Calculated properties

formula  space group  case  experiment  theory  remark  result
Ga2Te3  Cc  (010) surface, 6.4 Å film  -  HSE06@PBE  -  ionization potential 5.41 eV
B2 FeCo  Pm-3m  -  bulk modulus = 188 GPa (300 K)  r2SCAN  -  bulk modulus B 199 GPa
Ge2Si  I-4m2  Sb dopant on a Ge site (next to 4 Si), x_Sb = 12.5%  -  r2SCAN  -  a 4.014 angstrom; cell length c 16.99 angstrom; average distance from the impurity site to the 4 nearest atoms 2.606 angstrom; relative variation of the volume per atom 4.720 %
HfTiO4  C2/m  neutral O vacancy defect (site 2 of 4), 36 atoms per supercell, pure elements as reference  -  SevenNet-0 (machine-learned potential)  -  energy of formation 5.40 eV
AgAlCl4  C2/m  sheet, 3 layers  -  PBE+D3(BJ)  -  ionization potential 6.47 eV
BiSbSe2Te  R3m  -  highest zone-centre phonon = 186.6 cm⁻¹ (5 K, polarised Raman scattering)  PBE+D3(BJ)  without LO-TO splitting  top zone-centre optical mode 181 cm-1
RuNiGeSi  P2_1  neutral Si antisite on the Ru site, 32 atoms per supercell, pure elements as reference  -  PBE  doubtful: it includes the strain energy of another functional's geometry  energy of formation 3.26 eV
TaNb  Cmmm  (010) surface, 7.0 Å film  -  PBE  doubtful: it includes the strain energy of another functional's geometry  surface energy per unit area 2.19 J m⁻²